Calculated properties

Within HSE06, orthorhombic BiAlTeO6 (Pna21) is found to have a calculated energy band gap of 4.6 eV.

Within GW (G0W0 from r2SCAN), orthorhombic PtTiO4 (Cmmm) is found to have a calculated energy band gap of 1.2 eV.

tetragonal strontium yttrium tantalate (I4/m) was studied in HSE06, where its calculated energy band gap equals 5.5 eV. In the lab, Sr2YTaO6 (P21/c) shows a band gap of 4.7 eV (powder, diffuse reflectance).

CdSbSe2I (R3m) was studied in r2SCAN, where its calculated energy band gap equals 0.8 eV.

scheelite-type calcium selenate was studied in HSE06+D3, where its calculated energy band gap equals 6.0 eV.

cubic BaSrHfSnO6 (F-43m) was studied in HSE06, where its calculated energy band gap equals 5.9 eV.

scheelite-type SrZnF4 was studied in HSE06, where its calculated energy band gap equals 7.5 eV.

Within r2SCAN, tetragonal BaBi2Sb (P42/mmc) is found to have a calculated energy band gap of 0.0 eV.

Within r2SCAN, monoclinic GaAlO3 (C2/m) is found to have a calculated energy band gap of 4.0 eV. Measurements on GaAlO3 (alloy, R-3c) find a band gap of 6.45 eV (film, XPS energy-loss onset).

tetragonal CsInTe2 (I4/mcm) was studied in HSE06, where its calculated energy band gap equals 1.9 eV. Measurements on it find a band gap of 2.16 eV.

Within r2SCAN, OsIr3B (P3m1) is found to have a calculated energy band gap of 0.0 eV.

danburite (CaSi2B2O8) was studied in PBE0, where its calculated energy band gap equals 8.4 eV.

Cs2KBiBr6 (P21/c) was studied in HSE06, where its calculated energy band gap equals 4.3 eV.

Within G0W0 with spin-orbit coupling, Na2Te (Fm-3m) is found to have a calculated energy band gap of 3.8 eV.

Within G0W0 with spin-orbit coupling, monoclinic ordered TlI1.5Br0.5 (C2/m) is found to have a calculated energy band gap of 2.3 eV.

Within HSE06, HgZn3O4 (I-4m2) is found to have a calculated energy band gap of 2.3 eV.

Pd3TlInS2 (R-3m) was studied in r2SCAN, where its calculated energy band gap equals 0.0 eV.

Sr2HfTe4 (Pbam) was studied in HSE06, where its calculated energy band gap equals 1.0 eV.

Within HSE06, Sr3WO4F4 (P-43m) is found to have a calculated energy band gap of 6.9 eV.

delafossite copper(I) aluminate (R-3m) was studied in HSE06, where its calculated energy band gap equals 3.5 eV.

Within HSE06, cubic Ba2OsH6 (Fm-3m) is found to have a calculated energy band gap of 3.1 eV.

Within HSE06, orthorhombic nitrate of potash (Pmmn) is found to have a calculated energy band gap of 5.1 eV.

cubic CaPd2In (Fm-3m) was studied in PBE, where its calculated energy band gap equals 0.0 eV.

Bi2O3 (P-421c) was studied in HSE06, where its calculated energy band gap equals 2.7 eV. Measurements on Bi2O3 (P-421c) find a band gap of 2.58 eV (β, tetragonal).